Calculated properties

Task: estimate the DFT-PBEsol result for the (010) facet of O5 Ta2 (space group Cmmm) (slab thickness = 13.1 Å).
Answer: calculated smallest direct gap 1.890 eV
In the lab, bulk O5 Ta2 (Amm2) shows a band gap of 4.0 eV (powder, diffuse reflectance).

Q: What does DFT (r2SCAN) give for the (100) facet of Hf1 O4 Zr1 (space group P21) (slab thickness = 15.3 Å)?
A: The calculated smallest direct gap is 4.018 eV.